{"compound": "Mo₅Nb₇", "space_group": "Cmmm", "method": "r2SCAN", "energy of formation [eV/atom]": -0.1}
{"compound": "Mo₃CsSe₃", "space_group": "P6₃/m", "method": "r2SCAN+rVV10", "energy of formation [eV/atom]": -0.9}
{"compound": "wolframite TaInO₄", "space_group": "P2/c", "method": "r2SCAN+rVV10", "energy of formation [eV/atom]": -2.7}
{"compound": "SnBaK₂Te₄", "space_group": "I-42m", "method": "HSE06", "energy of formation [eV/atom]": -1.1}
{"compound": "Tl₂Te₃", "space_group": "Cc", "expt.": "Tl2Te3 (C2/c): formation enthalpy -90.2 kJ/mol (at 298 K, by electromotive force measurements)", "method": "r2SCAN", "energy of formation [eV/atom]": -0.2}
{"compound": "BaSnI4", "space_group": "P2/c", "method": "HSE06", "energy of formation [eV/atom]": -1.3}
{"compound": "SnHgAg₂TeS₃", "space_group": "Cm", "method": "r2SCAN", "energy of formation [eV/atom]": -0.3}
{"compound": "Y₂GeAs", "space_group": "R-3m", "method": "r2SCAN+rVV10", "energy of formation [eV/atom]": -1.3}
{"compound": "Ga₂GeO₅", "space_group": "I4₁/amd", "method": "r2SCAN", "energy of formation [eV/atom]": -1.9}
{"compound": "GaFeMnO₄", "space_group": "Imma", "method": "r2SCAN+U", "energy of formation [eV/atom]": -1.9}
{"compound": "Li7Mg2", "space_group": "P-31m", "method": "r2SCAN", "energy of formation [eV/atom]": 0.0}
{"compound": "GaCu₂Y₃", "space_group": "P2₁/m", "system": "ISPIN = 1", "method": "r2SCAN", "energy of formation [eV/atom]": -0.4}
{"compound": "Au₂O₇Se₂", "space_group": "Pba2", "method": "r2SCAN+rVV10", "energy of formation [eV/atom]": -0.5}
{"compound": "MgHgCd2Te4", "space_group": "I-42m", "method": "r2SCAN+rVV10", "energy of formation [eV/atom]": -0.5}
{"compound": "HgCd2S3", "space_group": "Imm2", "method": "r2SCAN", "energy of formation [eV/atom]": -0.6}
{"compound": "BaFe₂P₂O₇F₂", "space_group": "Pmmn", "method": "r2SCAN+U", "energy of formation [eV/atom]": -2.7}
{"compound": "Al₂Zn₃SeS₅", "space_group": "R3", "method": "r2SCAN+rVV10", "energy of formation [eV/atom]": -1.1}
{"compound": "ZnRhHf", "space_group": "Cmcm", "method": "r2SCAN+rVV10", "energy of formation [eV/atom]": -0.7}
{"compound": "CuPt-ordered Ga₀.₅Al₀.₅As", "method": "r2SCANh", "energy of formation [eV/atom]": -0.6}
{"compound": "AlNbO4", "space_group": "Cm", "method": "r2SCAN", "energy of formation [eV/atom]": -2.9}
{"compound": "GaBe₂CuTe₄", "space_group": "I-42m", "method": "r2SCAN+rVV10", "energy of formation [eV/atom]": -0.4}
{"compound": "YCa₂SbO₆", "space_group": "P2₁/c", "method": "r2SCAN", "energy of formation [eV/atom]": -2.9}
{"compound": "Ti₂Hf₂C₃", "space_group": "R-3m", "method": "PBEsol", "energy of formation [eV/atom]": -0.8}
{"compound": "CuGeAsSe", "space_group": "Pmn21", "method": "HSE06", "energy of formation [eV/atom]": -0.2}
{"compound": "ordered CdTe₀.₇₅Se₀.₂₅", "space_group": "Pmm2", "method": "HSEsol", "energy of formation [eV/atom]": -0.6}
{"compound": "BeMgSi₂Sb₄", "space_group": "I-4", "method": "HSE06", "energy of formation [eV/atom]": 0.0}
{"compound": "Sr4RhO6", "space_group": "R-3c", "method": "r2SCAN", "energy of formation [eV/atom]": -2.5}
{"compound": "smithsonite (ZnCO₃)", "space_group": "R-3c", "expt.": "formation enthalpy -812.78 kJ/mol (298.15 K)", "method": "optB86b-vdW", "energy of formation [eV/atom]": -1.5}
{"compound": "Sr2PdAl2", "space_group": "C2/c", "method": "r2SCAN", "energy of formation [eV/atom]": -0.5}
{"compound": "Zn₃N₂", "space_group": "Ia-3", "expt.": "formation enthalpy -23 kJ/mol (298 K, Kubaschewski thermochemical tables)", "method": "HSE06", "energy of formation [eV/atom]": 0.1}
{"compound": "chalcopyrite SnBeAs₂", "method": "r2SCAN+rVV10", "energy of formation [eV/atom]": -0.3}
{"compound": "BiGa₂As", "space_group": "I-42d", "method": "r2SCAN", "energy of formation [eV/atom]": -0.2}